Computed values

Calculations on zinc-blende CdSe (F-43m) (+2.4% biaxial strain in the (111) plane) with DFT-LDA yield a volume of 28.4 Å³/atom. Experimentally, unstrained CdSe (P63mc) has a volume of 28.05 Å³/atom (diffraction).
Calculations on CsCl-type YTl (Pm-3m) with DFT-LDA yield a bulk modulus of 70 GPa.